* trigonal U2AsN2 [P-3m1, trigonal]: PBEsol density 11.72 g/cm³, mean distance to the nearest neighbour 2.371 Å, lattice constant a 3.777 Å, lattice constant c 6.643 Å, mean distance from the As site to its 6 nearest neighbours 2.903 Å; vs observed: a = 3.833, c = 6.737 Å (X-ray diffraction)
* 4H-ZnSe [P6_3mc, hexagonal], P63mc (form 2) before relaxation: PBEsol volume 22.4 Å³ per atom; vs observed: ZnSe (F-43m): volume = 22.76 Å³/atom (diffraction)
* TiPt2Al [Fm-3m]: HSE06 (remark: without LO-TO splitting) highest zone-center phonon 275 cm⁻¹
* rhombohedral Sn2Ge2Pb3 [R3m, rhombohedral]: PET-OMAD-S (machine-learned potential) lowest optical phonon at the zone centre (negative if imaginary) 14.74 cm⁻¹
* cubic Ti6IrBi [Pm-3, cubic], at 1.5 GPa: r2SCAN volume 16.7 Å³ per atom
* rhombohedral PbTaNbV2O11 [R3m, rhombohedral], (0001) biaxial strain, ε = -2%: PET-MAD-S 1.6 (machine-learned potential) energy relative to the unstrained cell 7.487 meV/atom, mean in-plane stress, positive in tension -3.927 GPa
* trigonal Pt3ZrTeSe7 [P3m1, trigonal], -3% [11-20] uniaxial strain: HSE06+D3(BJ) theoretical band gap 0.00 eV
* Sn2Ge3C [P3m1]: r2SCAN density of states within about 0.2 eV of the Fermi level 0.090 states/eV per atom
* PbS [P63mc]: r²SCAN+rVV10 volume 29.4 Å³ per atom; vs observed: PbS (Fm-3m): volume = 25.86 Å³/atom (120 K, diffraction)
* Y3MnAl3Sn2 [P-62m]: MS2 magnetic moment 0.25 μB per atom
* C10H4Bi2S2 [P21/c], +2% biaxial strain in the (001) plane: HSE06+D3(BJ) volume 14.1 Å³ per atom
* triclinic C4H8N2O2Se [P-1, triclinic], +1.5% [010] uniaxial strain: r²SCAN+rVV10 (remark: doubtful) electron effective mass 3.82 electron masses
* YFeIrSi2 [I-4m2], -1% biaxial strain in the (001) plane: PBEsol density of states within about 0.2 eV of the Fermi level 0.503 states/eV per atom, energy relative to the unstrained cell 3.331 meV/atom, mean in-plane stress, positive in tension -3.295 GPa
* tetragonal Mo2Ag2NiAl3 [P4mm, tetragonal]: PBEsol (remark: without LO-TO splitting) highest zone-center phonon 374 cm⁻¹
* NaHg [R-3m], at 4 GPa: LAK (remark: doubtful: it includes the strain energy of another functional's geometry) enthalpy relative to the Pmma structure 84.46 meV/atom
* monoclinic Ca2LaNbO6 [P2_1/c, monoclinic], +0.5% [001] uniaxial strain: r2SCAN electron effective mass 1.17 electron masses